Relaxed structures from a DFT study of Ir on Ga's site in GaSb (F-43m)

They can include metastable forms and reference structures, such as a clean host or a free molecule. Learned potentials proposed many of the starting structures, and made any amorphous part.

A periodic cell (Ga26IrSb27, charge -2), relaxed in HSE06:
54
Lattice="9.157 0 -9.157 0 9.157 -9.157 9.157 9.157 0" pbc="T T T"
Ga 12.169 12.188 -18.247
Sb 16.99 16.784 -16.966
Sb 10.617 10.613 -16.82
Sb 13.723 13.744 -16.793
Ga 15.373 18.274 -15.379
Ga 12.167 9.204 -15.289
Ga 9.212 12.204 -15.282
Ga 15.224 12.201 -15.253
Ga 12.23 15.272 -15.249
Sb 10.685 7.607 -13.766
Sb 7.64 10.679 -13.769
Sb 13.721 10.647 -13.749
Sb 10.693 13.743 -13.75
Sb 16.75 13.754 -13.747
Sb 13.721 16.873 -13.746
Ga 12.204 6.105 -12.194
Ga 9.16 9.136 -12.235
Ga 15.281 9.208 -12.203
Ga 6.083 12.161 -12.22
Ga 12.223 12.2 -12.239
Ga 18.239 12.224 -12.211
Ga 9.172 15.237 -12.197
Ga 15.221 15.285 -12.239
Ga 12.076 18.276 -12.108
Sb 10.676 4.551 -10.685
Sb 7.618 7.628 -10.69
Sb 13.777 7.617 -10.69
Sb 16.826 10.629 -10.681
Sb 4.528 10.673 -10.672
Sb 10.689 10.671 -10.698
Sb 7.606 13.703 -10.706
Sb 13.72 13.755 -10.703
Sb 10.46 16.784 -10.523
Ir 9.138 0.099 -9.175
Ga 9.151 6.086 -9.162
Ga 6.066 9.135 -9.153
Ga 12.233 9.139 -9.171
Ga 9.15 12.196 -9.162
Ga 15.279 12.205 -9.242
Ga 12.146 15.26 -9.195
Ga 6.148 15.255 -9.128
Sb 13.774 10.68 -7.66
Sb 7.623 4.55 -7.642
Sb 4.525 7.611 -7.633
Sb 10.681 7.629 -7.637
Sb 7.607 10.671 -7.63
Sb 10.694 13.703 -7.617
Ga 6.104 6.105 -6.125
Ga 9.141 9.14 -6.092
Ga 12.221 12.162 -6.102
Ga 9.128 15.243 -6.133
Sb 4.573 4.569 -4.583
Sb 7.618 7.612 -4.557
Sb 10.653 10.686 -4.556

A periodic cell (Ga26IrSb27, charge -4), relaxed in HSE06 with forces of up to 0.11 eV/Å left:
54
Lattice="9.157 0 -9.157 0 9.157 -9.157 9.157 9.157 0" pbc="T T T"
Ga 12.154 12.131 -18.242
Ga 15.297 15.302 -18.203
Sb 10.553 10.557 -16.914
Sb 16.826 16.929 -16.852
Sb 13.707 13.703 -16.819
Ga 12.142 9.235 -15.334
Ga 9.224 12.124 -15.313
Ga 12.19 15.186 -15.272
Ga 18.189 15.306 -15.325
Ga 15.215 12.206 -15.232
Ga 15.234 18.214 -15.245
Sb 10.667 7.62 -13.793
Sb 7.601 10.678 -13.76
Sb 10.643 13.702 -13.758
Sb 13.723 10.622 -13.749
Sb 16.802 13.713 -13.732
Sb 13.715 16.701 -13.725
Ga 12.239 12.208 -12.258
Ga 12.185 6.128 -12.2
Ga 9.16 9.15 -12.241
Ga 15.307 9.231 -12.165
Ga 18.231 12.133 -12.188
Ga 6.131 12.23 -12.185
Ga 15.272 15.198 -12.207
Ga 9.263 15.306 -12.167
Ga 12.196 18.228 -12.21
Sb 10.682 4.525 -10.702
Sb 7.63 7.619 -10.688
Sb 13.774 7.62 -10.682
Sb 4.554 10.686 -10.708
Sb 10.686 10.693 -10.695
Sb 13.739 13.72 -10.675
Sb 7.634 13.816 -10.677
Sb 16.883 10.57 -10.591
Sb 10.578 16.947 -10.623
Ga 12.142 15.319 -9.296
Ga 9.155 6.05 -9.162
Ir 18.274 9.125 -9.158
Ga 6.076 9.151 -9.159
Ga 12.235 9.152 -9.165
Ga 15.296 12.147 -9.25
Ga 9.154 12.247 -9.162
Sb 4.523 7.622 -7.653
Sb 10.672 13.822 -7.652
Sb 7.618 4.527 -7.631
Sb 10.682 7.615 -7.636
Sb 7.621 10.693 -7.63
Sb 13.759 10.686 -7.62
Ga 12.186 12.236 -6.151
Ga 6.116 6.132 -6.132
Ga 9.153 9.15 -6.085
Sb 4.577 4.596 -4.586
Sb 10.706 10.692 -4.575
Sb 7.633 7.624 -4.542

A periodic cell (Ga26IrSb27, charge -3, net moment 1 μB), relaxed in HSE06:
54
Lattice="9.157 0 -9.157 0 9.157 -9.157 9.157 9.157 0" pbc="T T T"
Ga 12.169 12.166 -18.243
Ga 15.296 15.276 -18.238
Sb 16.912 16.851 -16.915
Sb 10.613 10.606 -16.837
Sb 13.717 13.724 -16.797
Ga 12.162 9.205 -15.295
Ga 9.214 12.169 -15.282
Ga 12.207 15.231 -15.256
Ga 18.231 15.27 -15.304
Ga 15.31 18.238 -15.319
Ga 15.22 12.196 -15.241
Sb 10.668 7.608 -13.772
Sb 7.616 10.676 -13.759
Sb 13.722 10.633 -13.742
Sb 10.668 13.725 -13.742
Sb 16.769 13.73 -13.738
Sb 13.72 16.796 -13.739
Ga 12.186 6.108 -12.195
Ga 9.153 9.139 -12.233
Ga 15.282 9.204 -12.184
Ga 6.103 12.193 -12.197
Ga 12.225 12.197 -12.241
Ga 18.23 12.175 -12.202
Ga 15.238 15.239 -12.222
Ga 9.218 15.274 -12.17
Ga 12.134 18.243 -12.157
Sb 10.673 4.53 -10.692
Sb 7.62 7.617 -10.685
Sb 13.764 7.609 -10.682
Sb 4.537 10.676 -10.686
Sb 10.681 10.675 -10.692
Sb 13.723 13.733 -10.686
Sb 7.617 13.756 -10.686
Sb 16.827 10.612 -10.65
Sb 10.528 16.861 -10.56
Ir 9.134 0.079 -9.159
Ga 9.146 6.058 -9.16
Ga 6.068 9.139 -9.154
Ga 12.226 9.138 -9.165
Ga 9.149 12.216 -9.159
Ga 15.273 12.173 -9.237
Ga 12.146 15.28 -9.236
Sb 7.615 4.532 -7.631
Sb 4.528 7.611 -7.638
Sb 10.673 7.614 -7.636
Sb 7.612 10.676 -7.629
Sb 13.756 10.676 -7.635
Sb 10.678 13.754 -7.628
Ga 6.106 6.109 -6.122
Ga 9.142 9.139 -6.087
Ga 12.198 12.193 -6.119
Sb 4.569 4.575 -4.578
Sb 10.674 10.681 -4.563
Sb 7.623 7.61 -4.548

A periodic cell (Ga26IrSb27, charge -2, net moment 2 μB), relaxed in HSE06:
54
Lattice="9.157 0 -9.157 0 9.157 -9.157 9.157 9.157 0" pbc="T T T"
Ga 12.199 12.159 -18.241
Ga 15.312 15.324 -18.25
Sb 16.898 16.939 -16.904
Sb 13.744 13.75 -16.804
Sb 10.715 10.578 -16.749
Ga 9.228 12.159 -15.266
Ga 15.252 12.226 -15.251
Ga 12.218 15.243 -15.254
Ga 18.25 15.324 -15.314
Ga 15.292 18.285 -15.291
Sb 10.681 7.609 -13.739
Sb 7.629 10.688 -13.742
Sb 13.734 10.686 -13.736
Sb 16.804 13.749 -13.74
Sb 10.669 13.75 -13.728
Sb 13.737 16.794 -13.734
Ga 12.186 6.075 -12.186
Ga 9.161 9.151 -12.215
Ga 6.123 12.216 -12.187
Ga 12.219 12.226 -12.218
Ga 18.245 12.151 -12.195
Ga 15.256 15.245 -12.213
Ga 9.222 15.321 -12.161
Ga 12.18 18.285 -12.179
Sb 10.675 4.505 -10.677
Sb 7.638 7.614 -10.677
Sb 13.737 7.61 -10.684
Sb 16.768 10.55 -10.707
Sb 4.569 10.688 -10.681
Sb 10.683 10.695 -10.683
Sb 13.73 13.748 -10.665
Sb 7.632 13.787 -10.682
Sb 10.563 16.938 -10.577
Ga 9.158 6.051 -9.155
Ga 6.099 9.15 -9.154
Ga 12.216 9.149 -9.159
Ga 9.156 12.24 -9.157
Ga 15.28 12.151 -9.226
Ga 12.154 15.326 -9.219
Ir 9.168 0.183 -9.148
Sb 7.638 4.505 -7.636
Sb 4.575 7.61 -7.631
Sb 10.677 7.613 -7.635
Sb 7.629 10.694 -7.63
Sb 13.742 10.688 -7.631
Sb 10.68 13.784 -7.632
Ga 6.127 6.075 -6.126
Ga 9.153 9.15 -6.097
Ga 3.086 9.15 -6.069
Ga 12.192 12.217 -6.122
Sb 4.578 4.571 -4.577
Sb 7.63 7.61 -4.574
Sb 10.684 10.688 -4.572
Ga 6.07 9.152 -3.086

A periodic cell (Ga26IrSb27, charge +2), relaxed in DD-RSH-CAM with forces of up to 0.12 eV/Å left:
54
Lattice="9.157 0 -9.157 0 9.157 -9.157 9.157 9.157 0" pbc="T T T"
Sb 10.54 10.575 -16.909
Sb 13.713 13.702 -16.798
Sb 16.791 16.83 -16.787
Ga 12.178 9.163 -15.283
Sb 10.676 13.699 -13.76
Sb 10.683 7.644 -13.724
Sb 7.622 10.675 -13.701
Sb 13.725 10.701 -13.745
Sb 16.772 13.703 -13.732
Sb 13.723 16.733 -13.745
Ga 6.11 6.088 -12.198
Ga 9.15 9.143 -12.193
Ga 12.186 12.194 -12.204
Sb 10.68 4.598 -10.692
Sb 7.621 7.621 -10.684
Sb 13.729 7.646 -10.694
Sb 4.591 10.671 -10.682
Sb 10.672 10.674 -10.683
Sb 7.638 13.733 -10.679
Sb 13.734 13.705 -10.693
Sb 10.664 16.826 -10.701
Sb 16.9 10.593 -10.588
Ga 9.148 6.107 -9.164
Ga 6.107 9.143 -9.16
Ga 12.19 9.143 -9.168
Ga 9.148 12.194 -9.165
Ir 9.14 18.18 -9.176
Ga 6.117 3.038 -9.111
Ga 3.05 6.111 -9.126
Sb 10.658 13.732 -7.65
Sb 7.619 4.598 -7.634
Sb 4.568 7.646 -7.633
Sb 10.674 7.62 -7.646
Sb 7.624 10.675 -7.647
Sb 13.706 10.671 -7.647
Ga 6.065 0.063 -6.072
Ga 9.085 3.034 -6.12
Ga 0.034 6.107 -6.086
Ga 6.075 6.11 -6.1
Ga 12.183 6.082 -6.132
Ga 9.149 9.145 -6.136
Ga 6.108 12.194 -6.128
Ga 12.204 12.233 -6.127
Sb 4.57 4.569 -4.587
Sb 7.618 7.644 -4.605
Sb 10.675 10.677 -4.627
Ga 3.076 0.064 -3.098
Ga 0.057 3.045 -3.056
Ga 3.07 6.109 -3.068
Ga 9.111 6.103 -3.085
Ga 6.095 3.075 -3.045
Ga 6.117 9.162 -3.049
Ga 3.018 3.029 -0.057
Ga 6.091 6.109 -0.039

A periodic cell (Ga26IrSb27, charge +1, net moment 1 μB), relaxed in DD-RSH-CAM:
54
Lattice="9.157 0 -9.157 0 9.157 -9.157 9.157 9.157 0" pbc="T T T"
Sb 10.64 10.539 -16.819
Sb 13.724 13.722 -16.801
Sb 16.82 16.861 -16.847
Ga 9.169 6.136 -15.268
Ga 9.149 12.171 -15.277
Sb 10.687 7.631 -13.723
Sb 7.631 10.682 -13.715
Sb 13.725 10.711 -13.744
Sb 10.672 13.723 -13.745
Sb 16.782 13.722 -13.743
Sb 13.726 16.761 -13.744
Ga 9.152 9.142 -12.2
Ga 12.188 12.205 -12.206
Ga 15.261 15.247 -12.205
Sb 10.669 4.548 -10.681
Sb 7.628 7.614 -10.684
Sb 13.713 7.628 -10.702
Sb 16.809 10.524 -10.671
Sb 4.59 10.678 -10.679
Sb 10.669 10.68 -10.685
Sb 7.63 13.749 -10.686
Sb 13.727 13.72 -10.684
Sb 10.615 16.861 -10.657
Ga 9.148 6.081 -9.163
Ga 15.256 6.129 -9.184
Ga 6.109 9.141 -9.161
Ga 12.189 9.141 -9.17
Ga 3.026 12.168 -9.165
Ga 9.146 12.21 -9.167
Ga 15.275 12.168 -9.15
Ga 3.033 6.138 -9.141
Sb 7.633 4.545 -7.641
Sb 4.582 7.632 -7.627
Sb 10.669 7.615 -7.647
Sb 7.626 10.681 -7.646
Sb 13.703 10.678 -7.647
Sb 10.662 13.747 -7.647
Ga 6.088 0.057 -6.098
Ga 6.098 6.08 -6.119
Ga 12.192 6.09 -6.123
Ga 3.071 9.148 -6.08
Ga 9.144 9.141 -6.13
Ga 6.106 12.206 -6.125
Ga 12.196 12.232 -6.122
Sb 4.571 4.569 -4.587
Sb 7.61 7.628 -4.607
Sb 10.666 10.68 -4.617
Ga 3.054 0.058 -3.072
Ga 3.042 6.079 -3.054
Ga 9.132 6.126 -3.067
Ga 6.062 9.141 -3.099
Ga 6.101 3.07 -3.049
Ga 9.163 12.173 -3.046
Ir 9.147 9.147 -0.009

A periodic cell (Ga26IrSb27), relaxed in DD-RSH-CAM with forces of up to 0.15 eV/Å left:
54
Lattice="9.157 0 -9.157 0 9.157 -9.157 9.157 9.157 0" pbc="T T T"
Ga 12.195 12.141 -18.252
Sb 16.917 16.963 -16.925
Sb 13.744 13.76 -16.804
Sb 10.759 10.476 -16.692
Ga 9.15 6.187 -15.298
Ga 9.22 12.148 -15.263
Ga 15.276 12.241 -15.277
Ga 12.216 15.267 -15.257
Sb 10.698 7.61 -13.702
Sb 7.649 10.692 -13.71
Sb 13.73 10.753 -13.74
Sb 10.673 13.764 -13.721
Sb 16.805 13.756 -13.742
Sb 13.737 16.814 -13.733
Ga 9.165 9.143 -12.191
Ga 6.121 12.23 -12.19
Ga 12.195 12.241 -12.192
Ga 15.258 15.263 -12.21
Sb 16.717 10.43 -10.769
Sb 10.662 4.483 -10.661
Sb 7.644 7.606 -10.671
Sb 13.7 7.607 -10.701
Sb 4.6 10.69 -10.661
Sb 10.675 10.699 -10.675
Sb 7.634 13.784 -10.682
Sb 13.732 13.753 -10.659
Sb 10.541 16.962 -10.558
Ir 9.164 0.236 -9.151
Ga 9.158 6.047 -9.155
Ga 3.009 6.188 -9.159
Ga 12.192 9.141 -9.166
Ga 15.29 12.127 -9.206
Ga 9.153 12.241 -9.16
Ga 15.299 6.186 -9.148
Ga 6.123 9.142 -9.149
Sb 7.654 4.482 -7.648
Sb 4.613 7.609 -7.616
Sb 10.67 7.608 -7.642
Sb 7.637 10.699 -7.638
Sb 13.712 10.686 -7.648
Sb 10.676 13.776 -7.634
Ga 6.132 0.059 -6.127
Ga 6.133 6.034 -6.134
Ga 9.147 9.142 -6.12
Ga 12.194 12.231 -6.12
Ga 3.16 9.102 -5.998
Sb 4.579 4.563 -4.578
Sb 7.611 7.609 -4.612
Sb 10.667 10.687 -4.603
Ga 5.985 9.101 -3.17
Ga 3.029 0.059 -3.025
Ga 3.022 6.034 -3.024
Ga 9.169 6.185 -3.02
Ga 9.105 12.134 -3.034

A periodic cell (Ga26IrSb27, charge -1, net moment 1 μB), relaxed in DD-RSH-CAM with forces of up to 0.12 eV/Å left:
54
Lattice="9.157 0 -9.157 0 9.157 -9.157 9.157 9.157 0" pbc="T T T"
Ga 15.304 15.306 -18.286
Ga 12.196 12.17 -18.236
Sb 16.954 16.884 -16.948
Sb 13.741 13.762 -16.789
Sb 10.714 10.564 -16.729
Ga 9.223 12.179 -15.255
Ga 15.255 12.226 -15.256
Ga 18.291 15.303 -15.295
Ga 12.223 15.275 -15.244
Sb 10.69 7.606 -13.725
Sb 7.649 10.685 -13.729
Sb 13.731 10.703 -13.734
Sb 10.682 13.762 -13.721
Sb 16.785 13.76 -13.738
Sb 13.732 16.849 -13.73
Ga 12.184 6.061 -12.179
Ga 9.166 9.14 -12.201
Ga 6.106 12.196 -12.195
Ga 12.212 12.225 -12.206
Ga 18.242 12.17 -12.195
Ga 9.177 15.299 -12.171
Ga 15.242 15.276 -12.216
Sb 10.669 4.502 -10.666
Sb 7.637 7.614 -10.669
Sb 13.731 7.606 -10.69
Sb 16.762 10.529 -10.719
Sb 4.571 10.682 -10.655
Sb 10.682 10.692 -10.678
Sb 7.622 13.75 -10.687
Sb 13.726 13.76 -10.669
Sb 10.5 16.884 -10.523
Ga 9.155 6.053 -9.152
Ga 12.206 9.137 -9.163
Ga 9.154 12.226 -9.152
Ga 15.278 12.161 -9.221
Ga 12.157 15.31 -9.17
Ir 9.165 0.193 -9.142
Ga 6.103 9.139 -9.14
Sb 7.639 4.503 -7.638
Sb 4.578 7.608 -7.615
Sb 10.67 7.613 -7.635
Sb 7.627 10.69 -7.625
Sb 13.736 10.681 -7.649
Sb 10.687 13.745 -7.617
Ga 6.177 0.015 -6.17
Ga 6.123 6.059 -6.124
Ga 9.142 9.138 -6.099
Ga 12.205 12.197 -6.104
Ga 3.096 9.144 -6.049
Sb 4.576 4.564 -4.572
Sb 7.613 7.605 -4.578
Sb 10.658 10.685 -4.574
Ga 6.051 9.145 -3.1
Ga 2.974 0.015 -2.975

A periodic cell (Ga26IrSb27, charge -2), relaxed in DD-RSH-CAM with forces of up to 0.17 eV/Å left:
54
Lattice="9.157 0 -9.157 0 9.157 -9.157 9.157 9.157 0" pbc="T T T"
Ga 12.165 12.185 -18.242
Sb 17.001 16.79 -16.976
Sb 10.608 10.604 -16.828
Sb 13.723 13.746 -16.795
Ga 15.38 18.27 -15.386
Ga 12.164 9.206 -15.292
Ga 9.216 12.202 -15.286
Ga 15.223 12.2 -15.254
Ga 12.232 15.275 -15.248
Sb 10.686 7.606 -13.769
Sb 7.641 10.679 -13.772
Sb 10.693 13.744 -13.75
Sb 13.721 10.644 -13.749
Sb 16.748 13.756 -13.747
Sb 13.721 16.884 -13.747
Ga 12.204 6.107 -12.192
Ga 9.161 9.136 -12.236
Ga 15.285 9.211 -12.2
Ga 6.081 12.158 -12.221
Ga 12.224 12.2 -12.239
Ga 18.235 12.224 -12.209
Ga 9.175 15.238 -12.194
Ga 15.219 15.289 -12.24
Ga 12.069 18.272 -12.102
Sb 10.677 4.548 -10.686
Sb 7.619 7.628 -10.689
Sb 13.781 7.616 -10.69
Sb 16.835 10.622 -10.674
Sb 4.524 10.672 -10.671
Sb 10.689 10.671 -10.697
Sb 7.604 13.704 -10.708
Sb 13.72 13.757 -10.702
Sb 10.449 16.79 -10.513
Ir 9.137 0.099 -9.175
Ga 9.151 6.084 -9.162
Ga 6.065 9.135 -9.152
Ga 12.235 9.138 -9.172
Ga 9.15 12.199 -9.162
Ga 15.283 12.203 -9.247
Ga 12.142 15.262 -9.198
Ga 6.152 15.257 -9.125
Sb 13.778 10.68 -7.661
Sb 7.622 4.547 -7.641
Sb 4.522 7.61 -7.633
Sb 10.681 7.63 -7.637
Sb 7.608 10.671 -7.631
Sb 10.696 13.702 -7.615
Ga 6.104 6.107 -6.126
Ga 9.141 9.14 -6.09
Ga 12.223 12.159 -6.101
Ga 9.127 15.244 -6.136
Sb 4.573 4.571 -4.583
Sb 7.618 7.612 -4.554
Sb 10.652 10.687 -4.553

A periodic cell (Ga26IrSb27, charge -4), relaxed in DD-RSH-CAM with forces of up to 0.20 eV/Å left:
54
Lattice="9.157 0 -9.157 0 9.157 -9.157 9.157 9.157 0" pbc="T T T"
Ga 12.151 12.126 -18.241
Ga 15.303 15.306 -18.197
Sb 10.548 10.548 -16.92
Sb 16.827 16.943 -16.854
Sb 13.708 13.701 -16.824
Ga 12.139 9.236 -15.337
Ga 9.226 12.118 -15.317
Ga 12.184 15.183 -15.278
Ga 18.184 15.31 -15.331
Ga 15.213 12.205 -15.23
Ga 15.228 18.211 -15.239
Sb 10.666 7.618 -13.799
Sb 7.599 10.678 -13.763
Sb 10.639 13.699 -13.759
Sb 13.722 10.615 -13.748
Sb 16.807 13.711 -13.734
Sb 13.713 16.685 -13.722
Ga 12.24 12.207 -12.259
Ga 12.185 6.13 -12.2
Ga 9.162 9.151 -12.243
Ga 15.31 9.233 -12.162
Ga 18.229 12.127 -12.186
Ga 6.134 12.232 -12.184
Ga 15.279 15.195 -12.201
Ga 9.271 15.31 -12.162
Ga 12.198 18.226 -12.212
Sb 10.683 4.522 -10.704
Sb 7.633 7.622 -10.684
Sb 13.779 7.618 -10.681
Sb 4.553 10.687 -10.71
Sb 10.686 10.695 -10.694
Sb 13.739 13.72 -10.671
Sb 7.635 13.822 -10.677
Sb 16.889 10.562 -10.586
Sb 10.57 16.965 -10.618
Ga 15.301 12.143 -9.253
Ga 12.134 15.325 -9.305
Ga 9.156 6.047 -9.161
Ir 18.27 9.129 -9.154
Ga 6.073 9.152 -9.157
Ga 12.238 9.152 -9.166
Ga 9.154 12.25 -9.161
Sb 4.517 7.618 -7.655
Sb 10.673 13.828 -7.653
Sb 7.617 4.525 -7.628
Sb 10.68 7.619 -7.639
Sb 7.621 10.694 -7.629
Sb 13.764 10.687 -7.62
Ga 12.186 12.239 -6.154
Ga 6.116 6.134 -6.132
Ga 9.152 9.152 -6.081
Sb 4.577 4.596 -4.585
Sb 10.709 10.693 -4.574
Sb 7.635 7.622 -4.536

A periodic cell (Ga26IrSb27, charge -3, net moment 1 μB), relaxed in DD-RSH-CAM:
54
Lattice="9.157 0 -9.157 0 9.157 -9.157 9.157 9.157 0" pbc="T T T"
Ga 12.165 12.162 -18.241
Ga 15.301 15.278 -18.231
Sb 16.921 16.861 -16.923
Sb 10.61 10.599 -16.84
Sb 13.716 13.723 -16.8
Ga 12.16 9.204 -15.297
Ga 9.216 12.165 -15.285
Ga 12.206 15.231 -15.257
Ga 18.226 15.272 -15.308
Ga 15.314 18.234 -15.322
Ga 15.219 12.196 -15.241
Sb 10.667 7.605 -13.776
Sb 7.615 10.676 -13.761
Sb 13.722 10.63 -13.742
Sb 10.666 13.724 -13.742
Sb 16.77 13.73 -13.737
Sb 13.72 16.796 -13.739
Ga 12.185 6.109 -12.194
Ga 9.154 9.139 -12.235
Ga 15.283 9.203 -12.183
Ga 6.103 12.194 -12.196
Ga 12.226 12.197 -12.242
Ga 18.227 12.171 -12.199
Ga 15.239 15.24 -12.22
Ga 9.224 15.276 -12.166
Ga 12.131 18.238 -12.154
Sb 10.673 4.527 -10.693
Sb 7.621 7.618 -10.683
Sb 13.768 7.606 -10.68
Sb 4.535 10.675 -10.688
Sb 10.681 10.676 -10.691
Sb 13.723 13.733 -10.684
Sb 7.616 13.76 -10.686
Sb 16.831 10.605 -10.647
Sb 10.519 16.872 -10.551
Ir 9.134 0.089 -9.158
Ga 9.146 6.056 -9.16
Ga 6.066 9.139 -9.153
Ga 12.228 9.138 -9.166
Ga 9.149 12.22 -9.159
Ga 15.277 12.169 -9.239
Ga 12.141 15.283 -9.242
Sb 7.614 4.529 -7.63
Sb 4.523 7.608 -7.639
Sb 10.672 7.616 -7.638
Sb 7.613 10.677 -7.629
Sb 13.758 10.675 -7.634
Sb 10.679 13.758 -7.627
Ga 6.107 6.111 -6.122
Ga 9.141 9.139 -6.085
Ga 12.198 12.193 -6.119
Sb 4.569 4.577 -4.578
Sb 10.675 10.681 -4.561
Sb 7.625 7.608 -4.544

A periodic cell (Ga26IrSb27, charge -2, net moment 2 μB), relaxed in DD-RSH-CAM with forces of up to 0.10 eV/Å left:
54
Lattice="9.157 0 -9.157 0 9.157 -9.157 9.157 9.157 0" pbc="T T T"
Ga 12.196 12.155 -18.24
Ga 15.315 15.327 -18.244
Sb 16.907 16.949 -16.914
Sb 13.742 13.749 -16.807
Sb 10.717 10.573 -16.746
Ga 9.229 12.155 -15.269
Ga 15.253 12.228 -15.252
Ga 12.217 15.243 -15.255
Ga 18.244 15.328 -15.318
Ga 15.295 18.28 -15.295
Sb 10.68 7.606 -13.74
Sb 7.627 10.688 -13.743
Sb 13.734 10.689 -13.737
Sb 10.666 13.749 -13.729
Sb 16.807 13.748 -13.739
Sb 13.737 16.794 -13.734
Ga 12.184 6.074 -12.185
Ga 9.161 9.151 -12.217
Ga 18.242 12.146 -12.191
Ga 6.124 12.218 -12.186
Ga 12.218 12.227 -12.217
Ga 15.257 15.244 -12.213
Ga 9.227 15.324 -12.158
Ga 12.177 18.28 -12.176
Sb 10.674 4.502 -10.677
Sb 7.639 7.615 -10.676
Sb 13.739 7.606 -10.682
Sb 16.767 10.542 -10.708
Sb 4.568 10.688 -10.683
Sb 10.682 10.695 -10.682
Sb 13.731 13.748 -10.661
Sb 7.632 13.791 -10.681
Sb 10.554 16.948 -10.568
Ga 9.158 6.05 -9.155
Ga 6.097 9.15 -9.154
Ga 12.218 9.149 -9.159
Ga 15.283 12.146 -9.228
Ga 9.155 12.243 -9.157
Ga 12.15 15.329 -9.225
Ir 9.17 0.2 -9.146
Sb 7.638 4.502 -7.636
Sb 4.574 7.606 -7.633
Sb 10.677 7.614 -7.635
Sb 7.63 10.695 -7.631
Sb 13.743 10.688 -7.629
Sb 10.68 13.788 -7.633
Ga 6.129 6.074 -6.128
Ga 3.089 9.147 -6.067
Ga 9.153 9.15 -6.095
Ga 12.191 12.219 -6.123
Sb 4.578 4.572 -4.577
Sb 7.631 7.607 -4.572
Sb 10.686 10.688 -4.57
Ga 6.067 9.15 -3.089
